Calculated properties

Compound, Space group, System, Method, Remark, Ionization potential [eV], observed
tantalum pentoxide(010), "Cmmm, #65", film 6.5 angstroms in thickness, LDA, -, 5.92, -
hexagonal lanthanum oxide(0001), "P-3m1, #164", film 6.0 angstroms in thickness, LDA, -, 5.86, -
Ag3SnP7(010), "P2_1/m, #11", film 11.0 angstroms in thickness, r2SCAN+D3(BJ), -, 5.24, -
M'-yttrium tantalate(010), "P2/c, #13", film 16.3 angstroms in thickness, LDA, -, 7.81, -
As2Sb2Br5ClI6, -, free-standing 2D crystal, PBE, doubtful, 6.77, -
cadmoselite (cadmium selenide), -, "(10-10) face, film 7.4 angstroms in thickness", PBEsol, -, 5.70, CdSe (P63mc): ionisation energy 6.62 eV (photoemission)
ScInO3(0001), "R-3, #148", film 14.3 angstroms in thickness, HSEsol, -, 7.23, -
BaCd2P2(10-11), "P-3m1, #164", film 6.9 angstroms in thickness, PBE, -, 3.65, -